First-principles data

Sr2CuFeO3S in P4/nmm, No. 129 by r²SCAN -> mass per unit volume 5.26 g/cm3, E_hull (compound itself excluded from the hull) -5 meV/atom, cohesive energy (E_coh) 5.07 eV per atom
CsCl-type VFe, element: Fe by r²SCAN -> site-to-site spread in ⁵⁷Fe isomer shift (δ_max − δ_min) 0.00 mm/s, iron-57 quadrupolar splitting (QS) 0.00 mm/s
Cu8Ga7BO16 in P1 by r²SCAN -> heat of formation -1.4 eV per atom
rhombohedral barium metatitanate in R3m, No. 160 by r²SCAN -> total magnetic moment per atom 0.0 μB/atom
rubidium magnesium trichloride in P6_3/mmc, No. 194 by r2SCAN+U, scaled to measurement -> Eem(Mn²⁺) from r²SCAN+U 1.97 eV
Mo8Ga41 in R-3, interstitial H by r²SCAN -> H binding energy (one added atom) -0.32 eV, partial atomic volume of a single added H atom 2.8 Å^3, difference in total cell magnetic moment (with minus without one interstitial H atom) 0.00 μ_B
HgCdTeSe in R3m, (02-21) surface by r2SCAN+rVV10 -> surface formation energy 0.4 J m-2
Y2Rh3Sn5 in Cmc21 by GGA-PBEsol -> atomic volume 21 Å³/atom [experiment: volume 20.57 Å³/atom (diffraction)]
MgBe2Te3(101) surface in Cc, No. 9 by r²SCAN -> surface formation energy 0.4 J m-2
perovskite zinc metagermanate in Pnma, No. 62, start: r²SCAN, carriers: electrons by G0W0 from r2SCAN, with spin-orbit coupling where it matters, averaged at 300 K, over all directions -> average electron effective mass (G0W0) 0.26 m0
CdZn4S5(132) surface in I-4, No. 82 by r2SCAN+rVV10 -> semilocal ionization energy 6.34 eV, χ (semilocal DFT) 3.96 eV
Tl2TiO3(101) surface in Pnma, No. 62 by r²SCAN -> IP 4.8 eV
TiRhCu2(112) surface in I4/mmm, No. 139 by r²SCAN -> *CO adsorption energy ΔE from r2SCAN -1.46 eV
DyCuIn in F-43m, No. 216 by r²SCAN -> mass per unit volume 8.31 g/cm3, E_hull (compound itself excluded from the hull) 107 meV/atom, total DOS at the Fermi energy 1.09 per eV per atom
Na2MgBr2Cl2(111) surface in Pbam, No. 55 by r2SCAN+rVV10 -> IP 6.8 eV
ilmenite-type lithium metaarsenate(0001) surface in R-3, No. 148 by r²SCAN -> surface formation energy 0.3 J m-2
In3VO7 in Cmcm by NEVPT2 -> Cr³⁺ ⁴T2 band energy 1.918 eV, Cr(III) ⁴T1(F) vertical excitation energy 2.92 eV
Zn8Ga15ZrO32 in R-3m, No. 166 by GGA-PBEsol -> mass per unit volume 6.07 g/cm3, E_hull (compound itself excluded from the hull) 39 meV/atom, total DOS at the Fermi energy 0.03 per eV per atom
zinc diazide(010) surface in P2_1/c, No. 14 by r2SCAN+rVV10 -> IP 7.3 eV
BaGa2Sb2 in Pnma, interstitial Co by the study of a defect (r2SCAN+rVV10, against HSE06's band edges) -> defect formation energy (DFE) with EF at the center of the band gap, under defect-favoring growth conditions 1.69 eV, energy to form the interstitial from its elemental reservoir at a mid-gap Fermi level 1.56 eV
vanadium disilicide in Fddd, No. 70 by r2SCAN with the RPA's correction -> average vacancy-set energy with RPA correction 1.48 eV
AlB2-type lutetium diboride in P6/mmm, No. 191 by r²SCAN -> heat of formation -0.8 eV per atom
Y6CoTe2 in Amm2 by r²SCAN -> shear elastic modulus 34 GPa, modulus of elasticity 84 GPa
UZrC2 in R-3m, No. 166, Cl_{i} center by r²SCAN (remark: with one C atom pushed out of its site, with the framework broken) -> Cl binding energy (one added atom) -0.65 eV
Li3GaSiO5 in Pna2_1, No. 33 by r²SCAN -> equilibrium morphology flatness 1.06, ⟨γ⟩_Wulff 1.227 J m-2
clinopyroxene CaCoGe2O6 by HSE06 -> calculated band-gap energy 3.5 eV
Zn2Sn2AsP3 in C2 by r²SCAN -> mass per unit volume 4.79 g/cm3, E_hull (compound itself excluded from the hull) 3 meV/atom, cohesive energy (E_coh) 3.08 eV per atom
CoSn in P6_3/mmc, No. 194 by r²SCAN -> bulk modulus B0 116 GPa
Sr16Ni15RuO48 in P1, No. 1 by r2SCAN+U -> mass per unit volume 5.37 g/cm3, E_hull (compound itself excluded from the hull) 16 meV/atom
zincblende cadmium(II) selenide in F-43m, No. 216, H_{i} center by r2SCAN, against HSE06's band edges -> defect formation energy of interstitial hydrogen in the +1 charge state for EF at the top of the valence band 0.63 eV
Ca3MgO4 in Cmmm by r2SCAN, of the electrons alone, at long wavelengths -> refraction index 1.865, optical birefringence 0.003
sulfurous anhydride in Aea2, No. 41 by r2SCAN+rVV10 -> calculated band-gap energy 2.8 eV